Calculated properties

Q: What does SCAN give for rock-salt lead telluride (001) (19.3 Å thick film)?
A: The calculated electronic band gap is 1.07 eV.
Measurements on bulk PbTe (rock salt, Fm-3m) find a band gap of 0.19 eV (4 K, earlier experiment).